{"formula": "diamond cubic elemental silicon", "sg": "Fd-3m", "xc": "LAK", "effective isotropic shear modulus μ [GPa]": 75.1, "E (polycrystalline average) [GPa]": 179, "effective isotropic Poisson ratio": 0.192, "elastic stiffness constant C11 [GPa]": 175, "elastic stiffness constant C12 [GPa]": 58.0, "elastic stiffness constant C13 [GPa]": 58.0, "observed": "shear modulus 63.7 GPa (300 K), Young's modulus 169 GPa (along cantilever length), Poisson's ratio 0.23 (substrate), C11 166 GPa (single crystal, 300 K), C12 64 GPa (single crystal, 300 K), C13 63.9 GPa (single crystal, literature standard; sample axes, axes 1 and 2 not cube axes)"}
{"formula": "PbFeO4B", "sg": "Pnma", "xc": "r2SCAN0", "effective isotropic shear modulus μ [GPa]": 42.7, "E (polycrystalline average) [GPa]": 109, "effective isotropic Poisson ratio": 0.273, "elastic stiffness constant C11 [GPa]": 72.6, "elastic stiffness constant C12 [GPa]": 46.7, "elastic stiffness constant C13 [GPa]": 72.1}
{"formula": "B1 tantalum(IV) carbide", "xc": "HSEsol", "effective isotropic shear modulus μ [GPa]": 256, "E (polycrystalline average) [GPa]": 623, "effective isotropic Poisson ratio": 0.217, "elastic stiffness constant C11 [GPa]": 839, "elastic stiffness constant C12 [GPa]": 131, "elastic stiffness constant C13 [GPa]": 131, "observed": "shear modulus 220 GPa (B1, 300 K), Young's modulus 560 GPa, Poisson's ratio 0.25, C11 595 GPa (B1, single crystal, ultrasonics), C12 150 GPa (B1, single crystal, neutron data)"}
{"formula": "cubic perovskite barium zirconium oxide", "xc": "HSEsol", "effective isotropic shear modulus μ [GPa]": 107, "E (polycrystalline average) [GPa]": 266, "effective isotropic Poisson ratio": 0.247, "elastic stiffness constant C11 [GPa]": 346, "elastic stiffness constant C12 [GPa]": 90.3, "elastic stiffness constant C13 [GPa]": 90.3, "observed": "shear modulus 97.2 GPa (polycrystal, 96% dense, 298 K), Young's modulus 243 GPa, Poisson's ratio 0.237 (polycrystal, 96% dense, 298 K)"}